crystal, symmetry, system, measured, method, remark, highest zone-center phonon [cm⁻¹]
HgMgO2, "P3m1, #156", -, -, PET-OMat-S (machine-learned potential), without LO-TO splitting, 566
open-framework Si (Si24), Cmcm, -1.5% biaxial strain in the (001) plane, "unstrained Si (diamond cubic, Fd-3m): highest zone-centre phonon 520 cm⁻¹ (single crystal, micro-Raman)", DFT (PBE), without LO-TO splitting, 537